delafossite CuRhO2 (R-3m), +3% biaxial strain in the (0001) plane
functional: GGA-PBEsol
mean atomic volume: 12 A^3/atom
experimental value: unstrained CuRhO2 (R-3m): volume = 11.71 Å³/atom (diffraction)

YAlSe3 (P63/mmc)
functional: PBE0@PBE
calculated direct band gap: 1.663 eV

SnVS₂Se₂, isolated sheet, lattice parameters set to SnHfS₂Se₂ values
functional: GGA-PBEsol
WF: 5.8 eV

PbCdBr4 (P2/m)
functional: GLLB-SC
direction-averaged hole mass mh (harmonic mean): 1.242 m0

NbMo₂CN₂ (No. 156)
functional: SevenNet-0 (machine-learned potential)
remark: without LO-TO splitting
maximum zone-center phonon frequency (no LO-TO splitting): 725 1/cm

LaYGa₂O₆ (lanthanum yttrium gallium oxide) (No. 155), +1% uniaxial deformation along [0001]
functional: PET-OMat-S (machine-learned potential)
mean atomic volume: 12 A^3/atom

Sn₃Ge (tin germanide) (No. 115)
functional: PW91
lowest zone-center optical phonon frequency (negative if imaginary): 42.17 1/cm

Cu2PbO2 (C2/c)
functional: MACE-MPA-0 (machine-learned potential)
mean atomic volume: 16 A^3/atom
experimental value: volume = 15.08 Å³/atom (diffraction)

intermetallic WMo₂ (No. 69)
functional: GGA-PBE
d_max from Mo to its first coordination shell: 2.750 Å

Pt3PdSi4 (Pm), -1.2% biaxial strain in the (100) plane
functional: GGA-PBEsol
electronic density of states near the Fermi level (within about 0.2 eV): 0.239 states/eV per atom
strain energy Es: 4.346 meV atom⁻¹
mean in-plane stress (negative in compression): -3.917 GPa

intermetallic NbRu₂ (No. 227)
functional: GGA-PBEsol
electronic density of states near the Fermi level (within about 0.2 eV): 1.193 states/eV per atom

YInGa₄N₆ (yttrium indium gallium nitride) (No. 8), +3.6% (010) biaxial strain
functional: GGA-PBE
d_max from Y to its first coordination shell: 2.342 Å
(010) out-of-plane strain: -2.567 %

PdPtGe (palladium platinum germanide) (No. 6)
functional: PET-OMAD-S (machine-learned potential)
lowest zone-center optical phonon frequency (negative if imaginary): 58.80 1/cm

NbSiC₂ (No. 186)
functional: PET-MAD-S 1.6 (machine-learned potential)
B0: 196 GPa

Cu₂S (dicopper sulfide) (No. 141), +0.75% (001) biaxial strain
functional: GGA-PBEsol
mean atomic volume: 15 A^3/atom
experimental value: unstrained Cu2S (P43212): volume = 15.02 Å³/atom (diffraction)

PbSnO2 (R3m), +3% biaxial strain in the (0001) plane, other dimensions held
functional: GGA-PBE
strain energy Es: 13.20 meV atom⁻¹
mean in-plane stress (negative in compression): 3.574 GPa